Computed values

## lithium aluminate (LiAlO2) (Fd-3m)
r2SCAN results
shear modulus: 132 GPa
Young's modulus: 314 GPa

## Li2WO4 (I41/amd)
r2SCAN results
shear modulus: 34 GPa
Young's modulus: 90 GPa

## Ta3Fe4AlSb2 (Imm2)
r2SCAN results
shear modulus: 111 GPa
Young's modulus: 280 GPa

## LiNiSn (P63/mmc)
r²SCAN+rVV10 results
shear modulus: 37 GPa
Young's modulus: 98 GPa

## Y8HfN8F2 (R-3m)
r²SCAN+rVV10 results
shear modulus: 103 GPa
Young's modulus: 250 GPa

## Na2Mo3Se4 (P-1)
r2SCAN results
shear modulus: 26 GPa
Young's modulus: 65 GPa

## HfTaC2 (R-3m)
r2SCAN results
shear modulus: 220 GPa
Young's modulus: 528 GPa
measured: HfTaC2 (alloy, Fm-3m): Young's modulus 549 GPa (95.7% dense)

## MgPtMoO6 (P312)
r2SCAN results
shear modulus: 55 GPa
Young's modulus: 144 GPa